Calculated properties

Li2SbO(PO4) (P4/ncc)
functional: r2SCAN
heat of formation: -2.10 eV/atom

HfRu3Ti2 (No. 123)
functional: r2SCAN
heat of formation: -0.82 eV/atom

LiMgPt (No. 216)
functional: r2SCAN
D_calc: 6.71 g cm⁻³
energy relative to competing phases: 250 meV atom⁻¹
E_coh: 3.42 eV/atom
density of states at the Fermi level: 0.48 per eV per atom

BBeBiH2O5 (No. 1)
functional: r2SCAN
heat of formation: -1.87 eV/atom

YSeCl (Pmmn)
functional: r2SCAN+rVV10
effective hole mass mh* along the direction of largest mass: 30.72 m₀
VB1–VB2 splitting at the VBM: 0.21 eV
minimum energy separation to the next conduction band for states near the CBM: 0.00 eV
minimum energy spacing between the highest and second-highest valence bands near the band edge: 0.13 eV
absolute CBM offset between spin channels: 0.00 eV
energy separation between the VBM and the opposite-spin valence band edge: 0.00 eV

F3Na11Te4 (No. 119)
functional: r2SCAN
remark: without LO-TO splitting
ω_max(Γ): 298 cm⁻¹

Br3In (No. 12)
functional: an independent-particle absorption spectrum (r2SCAN+rVV10, shifted to HSE06's gap)
birefringence value (Δn) at λ = 589 nm: 0.028
refractive index n (λ = 589 nm): 2.06
calculated absorption onset relative to the band gap: 0.18 eV

O3RbTa (No. 38)
functional: r2SCAN
average volume per atom: 13.3 Å³/atom
observed: O3RbTa (C2/m): volume 16.53 Å³/atom (diffraction)